C8H16N2O12Se2V2 (P-1): theory against experiment

Volume. Calculations give 9.7 Å³/atom with r2SCAN+rVV10. In the lab it is 10.04 Å³/atom (100 K, diffraction).